{"compound": "3R-MoSe2", "system": "Cl incorporated on the Se sublattice (Cl_Se) (site 1 of 2), biaxial ε∥ = -0.75% on (0001), 12.5% Cl", "method": "PBE+D3(BJ)", "calculated largest gap near EF [eV]": 0.572, "calculated energy gap between occupied and unoccupied states [eV]": 0.000, "expt.": "MoSe2 (3-layer polytype, R3m): optical gap 1.4 eV (nanostructure, 2 layers, 4 K, photoluminescence)"}